| Formula | Space group | Case | Method | Result | expt. |
|---|---|---|---|---|---|
| SrHfO3 | Pnma | (001) surface, 8.6 Å film | DFT-r2SCAN | mean nearest-neighbour distance 2.107 angstrom; vertical distance between the film's topmost and bottommost nuclei 7.611 angstrom; smallest interatomic separation 1.922 angstrom | - |
| In3Al2As2Sb3 | Imm2 | (100) surface, 6.7 Å film | PBE+D3(BJ) | IP 4.73 eV | - |
| InGaSe₂ | P-3m1 | two-dimensional crystal, 4 layers | HSE06@PBE | IP 5.80 eV | - |
| zinc-blende cadmium monosulfide | - | - | SCAN | volume per atom 25.1 Å3/atom | volume = 24.81 Å³/atom (diffraction) |